Simulation summary

Mg2AlO2(BO3) [Pbam], (001) facet / r2SCAN / surface energy γ 1.2 J/m²
zincblende BAs / HSEsol / V/N 13 Å³ per atom [observed: volume 13.63 Å³/atom (diffraction)]